Compound  Symmetry  System  Functional  Formation energy [eV/atom]  measured
triclinic InCo8Mg3B8  P-1  -  DFT (r2SCAN)  -0.17  -
tetragonal ZrCoSe  P4/nmm  treated as non-magnetic  r2SCAN+rVV10  -0.59  -
cubic Ga17Os6Sc6  Fm-3m  -  DFT (r2SCAN)  -0.49  -
Al2WO6  P-31m  -  DFT (r2SCAN)  -2.85  -
cinnabar-type HgSe  P3121  -  r2SCAN+rVV10  -0.25  HgSe (α, F-43m): formation enthalpy -58 kJ/mol (298 K, average of high-temperature measurements, third law vapour pressure)
CsAgZrTe2S  Cmcm  -  r2SCAN+rVV10  -1.05  -
monoclinic In3Tl2KSe6  C2/m  -  r2SCAN+rVV10  -0.79  -
Cr4C3  Cmmm  -  DFT (r2SCAN)  0.07  -
monoclinic U2CaSrO8  C2/m  -  DFT (r2SCAN)  -3.46  -
MgF2  P-31m  -  HSEsol  -3.68  MgF2 (P42/mnm): formation enthalpy -263.5 kcal/mol (single crystal, 298 K)
RhBi2  P21/c  -  r2SCAN+rVV10  -0.23  -
L21 GaMnNi2  -  -  DFT (PBEsol)  -0.26  formation enthalpy -119.2 kJ/mol (298 K, direct reaction calorimetry)
tetragonal AuAgRh2Mg4Sb4  I-4  -  r2SCAN+rVV10  -0.48  -
Ba5SrMg2Si4O16  P2/c  -  DFT (r2SCAN)  -3.21  -
tetragonal SnGe9  I-4  -  DFT (r2SCAN)  0.02  -
rhombohedral scandium aluminate  R3c  -  HSEsol  -3.50  -
orthorhombic HfPb3O8  Cmmm  -  hybrid DFT (HSE06)  -1.44  -
rhombohedral Mg3B4  R-3m  -  revTPSS  -0.12  -
monoclinic potassium tetrachlorostannate(II)  Cc  -  DFT (r2SCAN)  -1.79  -
rhombohedral BeZnTe2  R3m  -  HSEsol  -0.51  -
orthorhombic niobium monoboride  Cmcm  -  DFT (r2SCAN)  -0.77  -
orthorhombic silicon  Pbam  -  r2SCAN+rVV10  0.04  -
tetragonal Bi2PbO4  I4/mmm  -  r2SCAN+rVV10  -1.14  -
rhombohedral tungsten trioxide  R3c  -  DFT (r2SCAN)  -2.30  WO3 (yellow, P21/c): formation enthalpy -2.18 eV/atom (298 K)
CsLa12Zn6Ge5AsO13  P21/m  -  DFT (r2SCAN)  -2.38  -
Y2WMoO6  P21/c  -  r2SCAN+U  -2.87  -
orthorhombic AlGaMgO4  Imma  -  DFT (r2SCAN)  -2.78  -
rhombohedral Al8Ni7Ca  R3m  -  DFT (r2SCAN)  -0.59  -
trigonal Nb18Sb11Te31  P3m1  -  r2SCAN+rVV10  -0.21  -
cubic Re3Ta3O  Fd-3m  -  DFT (r2SCAN)  -0.59  -
orthorhombic lithium metavanadate  Pbcn  -  r2SCAN+U  -2.41  -
CdZnSi2As4  I-4  -  DFT (r2SCAN)  -0.23  -